Computed values

Sr8CoIrAu2 in I4/mmm, tetragonal | PBEsol | longitudinal acoustic velocity (polycrystalline average): 2.778 km/s | speed of sound (shear waves, polycrystal): 1.393 km/s | elastic-constant Debye temperature TD: 145.3 K
MgBi2O6 in P42/mnm, -1% biaxial strain in the (001) plane | AM05 | energy relative to the unstrained structure: 1.908 meV per atom | direction-averaged in-plane stress σip (positive for tension): -2.088 GPa
ZrTaW2Ge2 in P4mm, tetragonal | WC (remark: doubtful: it includes the strain energy of another functional's geometry) | formation enthalpy: -0.24 eV atom⁻¹
wurtzite CdS in P6_3mc, hexagonal | M06 | theoretical minimum direct band gap: 2.669 eV [experimental value: band gap 2.53 eV (wurtzite, 300 K)]
HgTe in F-43m, at 2 GPa | r2SCAN | unit cell dimension a: 6.481 Å | theoretical density: 8.007 g/cc | mean distance to the closest neighbouring atom: 2.806 Å | d_min(Hg–first shell): 2.806 Å | d_max from Hg to its first coordination shell: 2.806 Å | volume strain εV: -4.343 % [experimental value: HgTe (coloradoite, F-43m) at ambient pressure: density 8.04 g/cm³ (average value); HgTe (zincblende, F-43m) at ambient pressure: a = 6.453 Å (300 K)]
2H-Ag, +2% biaxial strain in the (11-20) plane | HSEsol | DOS within ~0.2 eV of EF: 0.250 states/eV per atom | mean Fermi speed: 14.57 10⁵ m/s | energy relative to the unstrained structure: 4.427 meV per atom | direction-averaged in-plane stress σip (positive for tension): 2.178 GPa
L10 CoFe in P4/mmm | HSE06 | theoretical band-gap energy: 0.00 eV [experimental value: CoFe (phase not stated): band gap 0 eV (metallic, no gap)]
LaY4 in I4/m, tetragonal | PET-OMAD-S (machine-learned potential) | bulk modulus B: 34 GPa
Y2GaTe in R-3m, rhombohedral | optB88-vdW | volume: 27.6 Å³/atom
K2RbIrH6 in Fm-3m, cubic | RPA@r2SCAN | formation enthalpy: -0.37 eV atom⁻¹
Ca3Sc2O6 in I4/mmm, tetragonal, at 6 GPa | LDA | volume: 12.6 Å³/atom
MnP-type WP in Pnma, -2% uniaxial strain along [100] | r2SCAN | volume: 14.4 Å³/atom [experimental value: unstrained WP (Pnma): volume 14.39 Å³/atom (diffraction)]
In3AlS6 in Cm, +3.6% shear strain between [100] and [010] | TASK (remark: doubtful: the cells may differ in a second way, such as a distortion that only some of them made, so their differences needn't come from the stated change) | theoretical minimum direct band gap: 1.787 eV
CsAgSe in P63/mmc | BEEF-vdW | theoretical minimum direct band gap: 0.344 eV
ordered Hf0.5Zr1.5P in I4mm, tetragonal, on the lattice of HfTi3P2 | HSE06 | theoretical band-gap energy: 0.00 eV
Cu2ZnSiO4 in C2/m, monoclinic | HSE06 | effective mass of electrons: 0.52 m0
ZrScRu2Co4C2 in I4/mmm | MACE-MPA-0 (machine-learned potential) | speed of sound (shear waves, polycrystal): 3.217 km/s | elastic-constant Debye temperature TD: 467.4 K
Sc2AgGa3 in P3m1, trigonal | vdW-DF2 | volume: 20.3 Å³/atom
ZrSi2C3 in Imm2, orthorhombic, +1.5% uniaxial strain along [010] | HSE06 | d_max from C to its first coordination shell: 2.146 Å | average lateral strain: -0.555 %
InBN2 in P-4m2, tetragonal, -1.5% biaxial strain in the (110) plane | PBEsol | volume: 9.8 Å³/atom
ZrTeS4 in P2/m, +3.6% shear strain between [100] and [010] | r2SCAN | theoretical minimum direct band gap: 1.278 eV
Sr2GeI6 in R-3m | r2SCAN+D3(BJ) | theoretical minimum direct band gap: 2.367 eV
ordered In0.125Ga0.375Al0.5N in R3m, rhombohedral | PBEsol | volume: 11.4 Å³/atom
Sc2GeO in P6_3/mmc, hexagonal | LDA | DOS within ~0.2 eV of EF: 0.458 states/eV per atom
ordered Cs1.5Rb0.5Se in P-4m2, tetragonal, at 0.5 GPa | HSE06 | theoretical band-gap energy: 2.63 eV
Sr5AsP7 in Cm, monoclinic | ωB97X | theoretical minimum direct band gap: 6.320 eV
Sc2Se in P-3m1, trigonal | PBEsol | volume: 21.9 Å³/atom
ordered SrCuSi0.5Ge0.5 in P-6m2, hexagonal | HISS | DOS within ~0.2 eV of EF: 0.389 states/eV per atom
InGa3Al2N6 in Pmm2, orthorhombic | HSE06 | theoretical band-gap energy: 2.68 eV
Sr4CdHgAs4 in Cm | PET-MAD-S 1.6 (machine-learned potential) | Hill shear modulus: 20.58 GPa | Young's modulus (Voigt–Reuss–Hill average): 52.63 GPa | max. Γ phonon freq. (computed cell): 176.6 cm^-1 | energy relative to the composition-weighted average of Sr2CdAs2 and Sr2HgAs2 in their Cmc21 forms: 0.243 meV per atom | Poisson's ratio (Hill): 0.279 | longitudinal acoustic velocity (polycrystalline average): 3.481 km/s
diamond cubic Sn, +1.2% biaxial strain in the (001) plane | GFN1-xTB (tight binding) | energy relative to the unstrained structure: 1.816 meV per atom | direction-averaged in-plane stress σip (positive for tension): 0.676 GPa
Cd2Sn2As2BiSb in C2, monoclinic, +2.4% uniaxial strain along [100], other dimensions held | SevenNet-l3i5+D3(BJ) (machine-learned potential) (remark: without LO-TO splitting) | ω_max(Γ): 191 cm^-1